First-principles data

Calculations on SnZrLi6 (#38) with GAM yield a formation energy per atom of 0.13 eV/atom. With B3PW91, we obtain for hexagonal CdS (ε_[0001] = +2%, uniaxial) a theoretical VBM–CBM gap of 2.44 eV. In experiments on unstrained CdS (wurtzite, P63mc), the band gap is 2.45 eV (direct). Calculations on ordered Sn0.4Si0.1Ge0.5 (#44) with DFT-r2SCAN (remark: without LO-TO splitting) yield a highest phonon wavenumber at q = 0 (without LO–TO splitting) of 357 cm-1. With mBEEF, we obtain for Hf2LaKO6 (#123) (remark: doubtful) an orientationally averaged effective hole mass (harmonic average) of 1.631 m_e. Calculations on LuRb3Br6 (#148) with PET-OMat-S+D3(BJ) (machine-learned potential) yield an average volume per atom of 39.1 Å³ per atom. With DFT-PBEsol, we obtain for TaHf3P (#221) (remark: without LO-TO splitting) a highest phonon wavenumber at q = 0 (without LO–TO splitting) of 531 cm-1. With r2SCAN0, we obtain for HgTe (#216) a theoretical minimum direct band gap of 0.382 eV. In experiments on it, the band gap is 0 eV (a semimetal, at an unstated temperature). With DFT-r2SCAN, we obtain for MgPd2Zr (#225) a theoretical density of 7.874 g/cm³, an average nearest-neighbor distance ⟨dNN⟩ of 2.823 angstrom, a unit cell dimension a of 6.519 angstrom and a ⟨d⟩ from the Mg site to its 8 NNs of 2.823 angstrom. Calculations on GaBiO2S (#99) with SevenNet-l3i5 (machine-learned potential) yield a lowest zone-center optical phonon frequency (negative if imaginary) of 102.8 cm-1. Calculations on BBr3 (#176) (under 3 GPa) with HSE06+D3 yield a unit cell dimension a of 6.119 angstrom, a cell length c of 6.346 angstrom, a theoretical density of 4.043 g/cm³, an average nearest-neighbor distance ⟨dNN⟩ of 1.883 angstrom, a d_min(B–first shell) of 1.883 angstrom and a longest B bond length in the first coordination shell of 1.883 angstrom. Experiment gives BBr3 (BCl3 type, P63/m) at ambient pressure a = 6.406, c = 6.864 Å (90 K). Experiment gives BBr3 (hexagonal, P63/m) at ambient pressure a density of 3.41 g/cm³ (calculated from crystal structure). With revPBE0, we obtain for Bi2Sr2Ba (#164) a theoretical minimum direct band gap of 1.935 eV. Calculations on CsKSe (F-43m) with MACE-MPA-0+D3(BJ) (machine-learned potential) yield a G_Hill of 5.85 GPa, a Hill-averaged Young's modulus of 15.05 GPa, an elastic modulus C11 of 24.37 GPa, an elastic modulus C12 of 5.40 GPa, an elastic modulus C44 of 4.19 GPa and a ν (Hill average) of 0.286. With DFT-r2SCAN, we obtain for ZnSc2Nb3 (#123) a density of states within about 0.2 eV of the Fermi energy of 0.958 states/eV per atom. Calculations on Mn2N (#194) (ε_biax = +1.2% in the (0001) plane) with MACE-MPA-0 (machine-learned potential) (remark: without LO-TO splitting) yield a highest phonon wavenumber at q = 0 (without LO–TO splitting) of 400 cm-1. With HISS, we obtain for Ir2MoTi3 (#65) (ε_biax = -1% in the (001) plane) a theoretical VBM–CBM gap of 0.00 eV. With DFT-PBEsol, we obtain for ordered RbCd0.5Hg0.5Sb (#187) a bulk modulus K of 23 GPa. With HSE12s, we obtain for ZnCuAs (#186) (ε_biax = +1.6% in the (11-20) plane) an average volume per atom of 18.6 Å³ per atom. With RS-DDH+SOC, we obtain for RhLuH6 (#166) a theoretical VBM–CBM gap of 1.56 eV. Calculations on ordered SrS0.8Se0.2 (#12) with DFT-r2SCAN yield a formation energy per atom of -2.46 eV/atom. With DFT-PBEsol, we obtain for Au5Y (#191) an average volume per atom of 19.8 Å³ per atom. Calculations on MoAl5 (P-62m) with DFT-r2SCAN yield a basal-plane ρe-ph at 300 K of 38.99 micro-ohm cm, a c-axis ρe-ph at 300 K of 20.90 micro-ohm cm and a mean free path le of conduction electrons at 300 K of 4.920 nm. With DFT-r2SCAN, we obtain for In5Cu (P-3m1) a formation energy per atom of 0.06 eV/atom. Calculations on Sn3Pb7 (#12) (ε_biax = +1% in the (001) plane) with DFT-HSE06 yield an average volume per atom of 30.2 Å³ per atom. With optPBE-vdW, we obtain for Sn3NbS8 (#164) (remark: doubtful: the cell and its end members may not have kept one structure) a ΔE_mix vs. P-3m1 SnS2 and P-3m1 NbS2 of 54.23 meV atom⁻¹. Calculations on Mg2AsPSe6 (#146) with HSE06+D3 yield a highest Gamma-point phonon wavenumber of the calculated cell of 461.6 cm-1 and a ΔE_mix vs. R-3 MgPSe3 and R-3 MgAsSe3 of 3.619 meV atom⁻¹. With MS-PBEl, we obtain for InSrNaF6 (#149) an average volume per atom of 16.8 Å³ per atom. With PET-OMAD-S (machine-learned potential), we obtain for In3P2Sb (Cm) (remark: without LO-TO splitting) a highest phonon wavenumber at q = 0 (without LO–TO splitting) of 311 cm-1. As measured, In3P2Sb (alloy, F-43m) has a highest zone-centre phonon of 295 cm⁻¹ (film, room-temperature Raman scattering). Calculations on Sc2BiLaO6 (#44) with SevenNet-0+D3(BJ) (machine-learned potential) yield a lowest zone-center optical phonon frequency (negative if imaginary) of -44.03 cm-1. Calculations on Ga2CuPd (#123) with MACE-MPA-0 (machine-learned potential) yield an elastic modulus C44 of 20.59 GPa, a ν (Hill average) of 0.446, a longitudinal sound speed in the polycrystalline material of 3.616 km s⁻¹, a S-wave velocity of the polycrystalline material of 1.133 km s⁻¹ and a Debye temperature from elastic wave velocities of 157.8 K. With DFT-HSE06, we obtain for V4GaSnC2 (P-6m2) a density of states within about 0.2 eV of the Fermi energy of 0.402 states/eV per atom, a G_Hill of 114.6 GPa, a Hill-averaged Young's modulus of 286.3 GPa, an elastic modulus C11 of 324.6 GPa, an elastic modulus C12 of 104.8 GPa and an elastic modulus C13 of 136.6 GPa. Calculations on Al2Cr7 (#164) with DFT-HSE06 yield a formation energy per atom of 0.75 eV/atom. With DFT-r2SCAN, we obtain for wurtzite ZnS a unit cell dimension a of 3.806 angstrom, a cell length c of 6.245 angstrom, a theoretical density of 4.130 g/cm³, an average nearest-neighbor distance ⟨dNN⟩ of 2.334 angstrom, a d_min(S–first shell) of 2.334 angstrom and a longest S bond length in the first coordination shell of 2.337 angstrom. Measurements on it find a = 3.82, c = 6.26 Å (wurtzite, 300 K) and a density of 4.09 g/cm³ (wurtzite 2H, X-ray density).